First-principles data

orthorhombic ordered Sn$_{0.125}$Si$_{0.875}$ [#25] by PET-OMAD-S (machine-learned potential) → isotropic average of the lattice thermal conductivity tensor at 300 K 28.43 W/mK, directionally averaged lattice thermal conductivity at 300 K without isotope scattering 30.22 W/mK
tetragonal ordered Zn$_{0.5}$Cd$_{0.5}$Te [#115], 2 + 2 superlattice by DFT-r2SCAN → isotropic average of the lattice thermal conductivity tensor at 300 K 4.953 W/mK, phonon thermal conductivity perpendicular to the c-axis at 300 K 5.498 W/mK, κ$_L$ along the c axis at 300 K 3.862 W/mK, directionally averaged lattice thermal conductivity at 300 K without isotope scattering 5.058 W/mK; vs experimental value: Zn0.5Cd0.5Te (alloy, F-43m): thermal conductivity = 2.473 W/(m K) (295 K, photopyroelectric diffusivity and effusivity)
GeSi2 [Imma], -1% uniaxial strain along [010] by PET-OMat-S (machine-learned potential) → isotropic average of the lattice thermal conductivity tensor at 300 K 49.96 W/mK, directionally averaged lattice thermal conductivity at 300 K without isotope scattering 55.74 W/mK
tetragonal Bi$_2$O$_2$Se [#139], at 10 GPa by DFT-PBEsol (remark: doubtful: two programs disagree under PBEsol) → isotropic average of the lattice thermal conductivity tensor at 300 K 7.426 W/mK, phonon thermal conductivity perpendicular to the c-axis at 300 K 8.873 W/mK, κ$_L$ along the c axis at 300 K 4.531 W/mK, directionally averaged lattice thermal conductivity at 300 K without isotope scattering 7.565 W/mK; vs experimental value: Bi2O2Se (I4/mmm) at ambient pressure: thermal conductivity = 1 W/(m K) (polycrystal, 295 K, measured total); Bi2O2Se (I4/mmm) at ambient pressure: thermal conductivity = 1.74 W/(m K) (single crystal, in the basal plane, 300 K, frequency-domain thermoreflectance), thermal conductivity = 0.92 W/(m K) (single crystal, along c, 300 K, frequency-domain thermoreflectance)
monoclinic TaInO$_4$ [#12] by PET-OMAD-S (machine-learned potential) → isotropic average of the lattice thermal conductivity tensor at 300 K 5.557 W/mK, directionally averaged lattice thermal conductivity at 300 K without isotope scattering 5.560 W/mK
monoclinic In$_2$GaP$_2$Bi [#8] by DFT-r2SCAN (remark: doubtful: two programs disagree under PBEsol) → isotropic average of the lattice thermal conductivity tensor at 300 K 7.180 W/mK, directionally averaged lattice thermal conductivity at 300 K without isotope scattering 7.205 W/mK
rhombohedral CdCN$_2$ [#166] by DFT-PBEsol → isotropic average of the lattice thermal conductivity tensor at 300 K 6.146 W/mK, phonon thermal conductivity perpendicular to the c-axis at 300 K 5.470 W/mK, κ$_L$ along the c axis at 300 K 7.499 W/mK, directionally averaged lattice thermal conductivity at 300 K without isotope scattering 6.192 W/mK
cubic CaNaSb [#216] by PET-OMat-S (machine-learned potential) → isotropic average of the lattice thermal conductivity tensor at 300 K 4.129 W/mK, directionally averaged lattice thermal conductivity at 300 K without isotope scattering 4.155 W/mK
cubic FeNbSb [#216] by DFT-r2SCAN → isotropic average of the lattice thermal conductivity tensor at 300 K 30.69 W/mK, directionally averaged lattice thermal conductivity at 300 K without isotope scattering 31.02 W/mK; vs experimental value: thermal conductivity = 17 W/(m K) (polycrystal, 295 K)
trigonal ZnMg$_5$Te$_6$ [#157] by DFT-PBEsol (remark: doubtful) → isotropic average of the lattice thermal conductivity tensor at 300 K 6.165 W/mK, phonon thermal conductivity perpendicular to the c-axis at 300 K 5.940 W/mK, κ$_L$ along the c axis at 300 K 6.616 W/mK, directionally averaged lattice thermal conductivity at 300 K without isotope scattering 6.312 W/mK
orthorhombic ordered InAs$_{0.5}$Sb$_{0.5}$ [#31] by PET-MAD-S 1.6 (machine-learned potential) → isotropic average of the lattice thermal conductivity tensor at 300 K 10.79 W/mK, directionally averaged lattice thermal conductivity at 300 K without isotope scattering 10.82 W/mK
tetragonal ordered GaAs$_{0.4}$Sb$_{0.6}$ [#119] by PET-OMAD-S (machine-learned potential) → isotropic average of the lattice thermal conductivity tensor at 300 K 14.65 W/mK, phonon thermal conductivity perpendicular to the c-axis at 300 K 16.48 W/mK, directionally averaged lattice thermal conductivity at 300 K without isotope scattering 14.86 W/mK